| Crystal | Space group | System | Functional | Remark | Volume [Å^3/atom] | experiment |
|---|---|---|---|---|---|---|
| Zr2AgSi | P4/mmm | - | WC | - | 18.0 | - |
| Na2PbBr4 | Cmmm, #65 | - | r2SCAN+D3(BJ) | - | 30.4 | - |
| Pt3Rh | P-6m2, #187 | - | PBEsol | - | 14.7 | - |
| Cs2TeCl4I2 | I4/m, #87 | - | r2SCAN-L | - | 36.7 | - |
| ZrTiZnIn | P4mm, #99 | - | PBEsol | - | 18.1 | - |
| Pb3ZnSTe3 | R3m | - | PET-OMAD-S (machine-learned potential) | - | 35.4 | - |
| Al2Cu | Pmmm, #47 | - | r2SCAN | - | 14.3 | Al2Cu (I4/mcm): volume 14.96 Å³/atom (diffraction) |
| Ag4Al | Immm, #71 | - | r2SCAN | - | 16.8 | - |
| SnSTe | I2_12_12_1, #24 | uniaxial [100] strain of -1% | SevenNet-l3i5+D3(BJ) (machine-learned potential) | doubtful: it relaxed to a cell whose proportions differ from the given one's by over 8% | 32.8 | - |
| WMoN | P4/nmm | - | WC | - | 11.9 | - |
| HfV2C2 | R-3m, #166 | - | r2SCAN | - | 11.6 | - |
| Mg3Pt2Au | P4/mmm, #123 | ε_biax = +0.75% in the (110) plane | r2SCAN | - | 16.2 | - |
| Ag2AsS3 | Imm2, #44 | ε_biax = -3% in the (100) plane | LDA | - | 20.0 | - |
| HfZr2N | C2 | - | PET-OMat-S (machine-learned potential) | - | 18.0 | - |
| HfIr5Al4 | P4/mmm, #123 | - | vdW-DF2 | - | 15.4 | - |
| MgZnSe2 | R3m | -1.2% biaxial strain in the (0001) plane | PBEsol | - | 23.8 | - |
| TaZrCN | P63mc | - | MACE-MPA-0 (machine-learned potential) | - | 11.7 | - |
| Mg2CdZnTe4 | P-4m2, #115 | ε_biax = +3% in the (110) plane | r2SCAN | - | 33.4 | - |
| MgSe | R3m, #160 | - | PBEsol | - | 26.2 | - |
| Pb2H2O2ClBr | P3m1, #156 | - | r2SCAN | - | 19.5 | - |
| Ga4AlP2Bi2Sb | Cm, #8 | - | PBEsol | - | 25.9 | - |
| RhCu2Ag2 | C2/m, #12 | - | optB88-vdW | - | 14.8 | - |
| Sr2AlNbO6 | Fm-3m, #225 | - | vdW-DF2 | - | 12.7 | - |
| Na2MgSnTe4 | P2/m | - | PET-OMAD-S (machine-learned potential) | - | 28.9 | - |